First-principles data

tetragonal TiWV2Ge2 (P4mm); DFT (PBEsol); wavenumber of the lowest-lying optical phonon at the Brillouin zone centre (negative if imaginary): 100.2 cm⁻¹
CsKAg2O4 (C2), -3% biaxial strain in the (001) plane; DFT (PBEsol); wavenumber of the lowest-lying optical phonon at the Brillouin zone centre (negative if imaginary): 57.88 cm⁻¹; one-third of the trace of the high-frequency dielectric tensor: 4.013; orientationally averaged refractive index in the long-wavelength limit: 2.003
tetragonal ordered Cd0.25Hg0.75Te (P-4m2), in the unit cell of MgHg3Te4; PBEsol+D3(BJ); wavenumber of the lowest-lying optical phonon at the Brillouin zone centre (negative if imaginary): 13.15 cm⁻¹
BaCu2O2 (I41/amd), +1.5% shear strain between [100] and [001]; DFT (r2SCAN); wavenumber of the lowest-lying optical phonon at the Brillouin zone centre (negative if imaginary): 49.94 cm⁻¹
NbRu2Pt (P4/mmm), +1.12% shear strain between [100] and [001]; DFT (r2SCAN); wavenumber of the lowest-lying optical phonon at the Brillouin zone centre (negative if imaginary): 123.6 cm⁻¹
KNbF6 (Fm-3m); N12; wavenumber of the lowest-lying optical phonon at the Brillouin zone centre (negative if imaginary): 31.50 cm⁻¹
monoclinic GaGeTe (C2/m), under uniaxial strain of +0.75% in the [100] direction; r2SCAN+rVV10; wavenumber of the lowest-lying optical phonon at the Brillouin zone centre (negative if imaginary): 41.35 cm⁻¹
ScInSe2 (R3m); DFT (PBEsol); wavenumber of the lowest-lying optical phonon at the Brillouin zone centre (negative if imaginary): 50.22 cm⁻¹
orthorhombic Au4CuSn3 (Pmm2); DFT (PBEsol); wavenumber of the lowest-lying optical phonon at the Brillouin zone centre (negative if imaginary): 18.90 cm⁻¹
tetragonal WRh4 (I4/m); DFT (PBEsol); wavenumber of the lowest-lying optical phonon at the Brillouin zone centre (negative if imaginary): 140.3 cm⁻¹
monoclinic GeSe2O6 (P2_1/c), biaxially strained by +1% in the (100) plane; DFT (r2SCAN); wavenumber of the lowest-lying optical phonon at the Brillouin zone centre (negative if imaginary): 76.68 cm⁻¹; one-third of the trace of the high-frequency dielectric tensor: 3.296; orientationally averaged refractive index in the long-wavelength limit: 1.815
cubic Cs2RbPF6 (Fm-3m); hybrid DFT (HSE06); wavenumber of the lowest-lying optical phonon at the Brillouin zone centre (negative if imaginary): -233.0 cm⁻¹
rhombohedral KBrCl2 (R-3m); PET-MAD-S 1.6 (machine-learned potential); wavenumber of the lowest-lying optical phonon at the Brillouin zone centre (negative if imaginary): 61.68 cm⁻¹
monoclinic BaSiP2O8 (C2/m), under uniaxial strain of -2% in the [010] direction; DFT (r2SCAN); wavenumber of the lowest-lying optical phonon at the Brillouin zone centre (negative if imaginary): 80.09 cm⁻¹; one-third of the trace of the high-frequency dielectric tensor: 2.716; orientationally averaged refractive index in the long-wavelength limit: 1.648
V2MoAu (P4/mmm), on the lattice of Ti2MoAu; hybrid DFT (HSE06); wavenumber of the lowest-lying optical phonon at the Brillouin zone centre (negative if imaginary): 91.08 cm⁻¹
triclinic InBiTa2O8 (P-1), biaxially strained by -0.8% in the (001) plane; DFT (PBEsol); wavenumber of the lowest-lying optical phonon at the Brillouin zone centre (negative if imaginary): 54.04 cm⁻¹
chalcopyrite MgSiN2 (I-42d); DFT (PBEsol); wavenumber of the lowest-lying optical phonon at the Brillouin zone centre (negative if imaginary): 292.0 cm⁻¹; average κL at 300 K: 58.79 W/(m K); lattice thermal conductivity perpendicular to the c axis at 300 K: 61.53 W/(m K); lattice contribution to the c-axis thermal conductivity at 300 K: 53.31 W/(m K); average κL at 300 K (isotopically pure): 62.48 W/(m K); vs experimental value: MgSiN2 (Pna21): thermal conductivity = 23 W/(m K) (polycrystal, 300 K), thermal conductivity = 21.9 W/(m K) (ceramic)
Al3B4N7 (R3m), at 10 GPa; DFT (r2SCAN); wavenumber of the lowest-lying optical phonon at the Brillouin zone centre (negative if imaginary): 115.2 cm⁻¹; average κL at 300 K: 71.89 W/(m K); lattice thermal conductivity perpendicular to the c axis at 300 K: 77.59 W/(m K); lattice contribution to the c-axis thermal conductivity at 300 K: 60.48 W/(m K); average κL at 300 K (isotopically pure): 74.31 W/(m K)
Hg3ZnTe4 (I-42m); DFT (PBEsol); wavenumber of the lowest-lying optical phonon at the Brillouin zone centre (negative if imaginary): 22.83 cm⁻¹
cubic TaIrSi (F-43m); rev-vdW-DF2; wavenumber of the lowest-lying optical phonon at the Brillouin zone centre (negative if imaginary): 198.1 cm⁻¹
triclinic Ca2V2O7 (P-1), under uniaxial strain of -1.5% in the [010] direction; DFT (r2SCAN); wavenumber of the lowest-lying optical phonon at the Brillouin zone centre (negative if imaginary): 59.51 cm⁻¹; one-third of the trace of the high-frequency dielectric tensor: 3.803; orientationally averaged refractive index in the long-wavelength limit: 1.950
cubic ordered Hf0.5Ti0.5V2 (F-43m); DFT (r2SCAN); wavenumber of the lowest-lying optical phonon at the Brillouin zone centre (negative if imaginary): -151.8 cm⁻¹
tetragonal Cs5AgCl4 (I4/mmm); DFT (PBEsol); wavenumber of the lowest-lying optical phonon at the Brillouin zone centre (negative if imaginary): 15.57 cm⁻¹; one-third of the trace of the high-frequency dielectric tensor: 3.153; orientationally averaged refractive index in the long-wavelength limit: 1.776
wurtzite MgTe, under uniaxial strain of -2% in the [11-20] direction; hybrid DFT (HSE06); wavenumber of the lowest-lying optical phonon at the Brillouin zone centre (negative if imaginary): 40.00 cm⁻¹
orthorhombic MgSe2 (Pnnm); PET-OMAD-S (machine-learned potential); wavenumber of the lowest-lying optical phonon at the Brillouin zone centre (negative if imaginary): 33.62 cm⁻¹; average κL at 300 K: 3.919 W/(m K); average κL at 300 K (isotopically pure): 4.020 W/(m K)
MgS2O6 (R3); SevenNet-0+D3(BJ) (machine-learned potential); wavenumber of the lowest-lying optical phonon at the Brillouin zone centre (negative if imaginary): 114.6 cm⁻¹
monoclinic ordered Na0.5Li1.5BF5 (C2/m), biaxially strained by +0.5% in the (001) plane; DFT (PBEsol); wavenumber of the lowest-lying optical phonon at the Brillouin zone centre (negative if imaginary): -61.26 cm⁻¹
cubic MgLaYAl (F-43m); DFT-LDA; wavenumber of the lowest-lying optical phonon at the Brillouin zone centre (negative if imaginary): 142.8 cm⁻¹
Cu5Si (P-62m); SevenNet-l3i5 (machine-learned potential); wavenumber of the lowest-lying optical phonon at the Brillouin zone centre (negative if imaginary): 101.1 cm⁻¹
monoclinic Al2S3 (C2/m); rVV10; wavenumber of the lowest-lying optical phonon at the Brillouin zone centre (negative if imaginary): 66.36 cm⁻¹
orthorhombic VIr (Pmma), in the unit cell of CrIr; hybrid DFT (HSE06); wavenumber of the lowest-lying optical phonon at the Brillouin zone centre (negative if imaginary): 88.24 cm⁻¹
monoclinic AgZnSO4F (C2/c); CAM-B3LYP; wavenumber of the lowest-lying optical phonon at the Brillouin zone centre (negative if imaginary): 23.94 cm⁻¹